Compound, Symmetry, Case, Theory, Remark, Result, lab value
CuAsSe, "P3̄m1, #164", -, HSE06, -, density of states within about 0.2 eV of the Fermi level 0.226 states/eV per atom, -
r-BN, R3m, +2% uniaxial strain along [11-20], r2SCAN+rVV10, doubtful: two programs disagree under rev-vdW-DF2, lattice thermal conductivity along the c axis at 300 K 12.59 W/(m K), "unstrained BN (P63/mmc): thermal conductivity 3.3 W/(m K) (along c, 295 K, thermoreflectance)"
ZnGaAlSeTe₃, "P1, #1", -, SevenNet-l3i5 (machine-learned potential), -, formation energy -0.5 eV per atom, -
ordered Rb₀.₅K₀.₅MgSb, "P4mm, #99", -, MACE-MPA-0 (machine-learned potential), -, shear modulus (Hill average) 13.16 GPa; Young's modulus (Hill average) 32.90 GPa; elastic constant C11 47.69 GPa; elastic constant C12 9.66 GPa; elastic constant C13 13.47 GPa; elastic constant C33 31.10 GPa, -
CaYGaSi, "Amm2, #38", -, SCAN, -, density of states within about 0.2 eV of the Fermi level 0.583 states/eV per atom, -
CoPt₂, "Immm, #71", -, r²SCAN, -, density 17.64 g/cm³; mean distance to the nearest neighbour 2.668 Å; lattice constant a 2.708 Å; lattice constant b 3.774 Å; lattice constant c 8.270 Å; mean distance from the Co site to its 12 nearest neighbours 2.704 Å, -
Ti₂TaCN₂, "Imm2, #44", -, r²SCAN, -, density 8.669 g/cm³; mean distance to the nearest neighbour 2.129 Å; lattice constant a 3.064 Å; lattice constant b 4.294 Å; lattice constant c 9.221 Å; mean distance from the Ta site to its 6 nearest neighbours 2.171 Å, -
trimanganese silicide, "Fm3̄m, #225", -2.4% uniaxial strain along [001], AM05+SOC, doubtful, net magnetic moment 0.3 μB per atom, -
NiO₂F₂, "P1̄, #2", +1.2% uniaxial strain along [010], vdW-DF, -, volume 12 Å³ per atom, -
Hf₂Ge, "I4/mcm, #140", +3% uniaxial strain along [100], GGA-PBEsol, -, "Drude plasma energy (mean over directions) 3.649 eV; resistivity times mean free path, ρλ (mean over directions) 18.94 10⁻¹⁶ Ω m²; energy relative to the unstrained cell 11.22 meV/atom; uniaxial stress, positive in tension 6.236 GPa", -
BaCaIn2N2, Imma, on the lattice of BaSrIn2N2, HSE06, -, density of states within about 0.4 eV of the Fermi level 0.144 states/eV per atom, -
ordered GaSb₀.₈₇₅P₀.₁₂₅, "F4̄3m, #216", -, r²SCAN, -, volume 28 Å³ per atom, -